Simulation summary

| Compound | Symmetry | Case | Functional | Volume per atom [Å³/atom] | observed |
|---|---|---|---|---|---|
| HfSn4S6Se4 | P3m1 | +1.5% biaxial strain in the (0001) plane | r2SCAN+D3(BJ)-ATM | 24.7 | - |
| Ga2TeS | R3m | at 4 GPa | HSE06+D3(BJ) | 22.7 | - |
| CaIrRuSn2 | I-4m2 | - | revTPSS | 21.4 | - |
| ScGaAl2N4 | P4mm | - | r²SCAN | 9.5 | - |
| ZrTa2C | Cmmm | - | HSE | 16.2 | - |
| BeCu2SnTe4 | I-4 | -0.8% uniaxial strain along [100] | HISS | 26.9 | - |
| NaBC | P63/mmc | +1.5% biaxial strain in the (0001) plane | GGA-PBEsol | 9.7 | - |
| TiNi2Al3 | P4/mmm | - | PET-OMAD-S (machine-learned potential) | 13.1 | - |
| NiAs-type RhBi | - | - | GGA-PBEsol | 20.6 | volume = 20.55 Å³/atom (diffraction) |
| CdAlSbSe | R3m | -2% biaxial strain in the (0001) plane | optB88-vdW | 29.2 | - |
| K2Ba2BiSb | P-4m2 | -2.25% biaxial strain in the (100) plane | r2SCAN+D3(BJ)-ATM | 45.8 | - |
| Au7Cu | Fmmm | - | PET-OMAD-S (machine-learned potential) | 16.3 | - |